{"compound": "lithium thallium chloride (Li3TlCl6)", "space_group": "#146", "method": "the RPA on the volume (on r2SCAN's orbitals)", "equilibrium volume V_0 within the random phase approximation (RPA) [Å³ per atom]": 20.51}
{"compound": "ferroelectric LiTaO3", "space_group": "R3c", "measured": "volume = 10.56 Å³/atom (diffraction)", "method": "the RPA on the volume (on r2SCAN's orbitals)", "equilibrium volume V_0 within the random phase approximation (RPA) [Å³ per atom]": 10.45}
{"compound": "barium bismuth oxide (Ba4Bi2O)", "space_group": "#107", "method": "the RPA on the volume (on r2SCAN's orbitals)", "equilibrium volume V_0 within the random phase approximation (RPA) [Å³ per atom]": 36.72}
{"compound": "InPO4·H2O", "space_group": "#2", "measured": "volume = 10.28 Å³/atom (diffraction)", "method": "the RPA on the volume (on r2SCAN's orbitals)", "equilibrium volume V_0 within the random phase approximation (RPA) [Å³ per atom]": 10.19}
{"compound": "ordered ZnTe0.5S0.5", "space_group": "#8", "method": "the RPA on the volume (on r2SCAN's orbitals)", "equilibrium volume V_0 within the random phase approximation (RPA) [Å³ per atom]": 23.77}
{"compound": "SbO2(OH)", "space_group": "P21/c", "method": "the RPA on the volume (on r2SCAN's orbitals)", "equilibrium volume V_0 within the random phase approximation (RPA) [Å³ per atom]": 10.90}
{"compound": "Sc4P3Te", "space_group": "#194", "method": "the RPA on the volume (on r2SCAN's orbitals)", "equilibrium volume V_0 within the random phase approximation (RPA) [Å³ per atom]": 20.05}
{"compound": "K2Ti(OH)6", "space_group": "#148", "method": "the RPA on the volume (on r2SCAN's orbitals)", "equilibrium volume V_0 within the random phase approximation (RPA) [Å³ per atom]": 10.06}
{"compound": "BaAg2GeTe4", "space_group": "I222", "method": "the RPA on the volume (on r2SCAN's orbitals)", "equilibrium volume V_0 within the random phase approximation (RPA) [Å³ per atom]": 32.18}
{"compound": "gallium tin telluride (Ga2SnTe)", "space_group": "#122", "method": "the RPA on the volume (on r2SCAN's orbitals)", "equilibrium volume V_0 within the random phase approximation (RPA) [Å³ per atom]": 29.54}
{"compound": "intermetallic ZrCu5", "space_group": "#216", "method": "the RPA on the volume (on r2SCAN's orbitals)", "equilibrium volume V_0 within the random phase approximation (RPA) [Å³ per atom]": 13.34}
{"compound": "hessite (silver telluride)", "measured": "volume = 22.56 Å³/atom (297 K, diffraction)", "method": "the RPA on the volume (on r2SCAN's orbitals)", "equilibrium volume V_0 within the random phase approximation (RPA) [Å³ per atom]": 22.42}